formula  space group  method  volume [Å3/atom]  expt.
MgTe  F-43m  PBE+D3(BJ)  32.9  MgTe (P63mc): volume 32.42 Å³/atom (diffraction)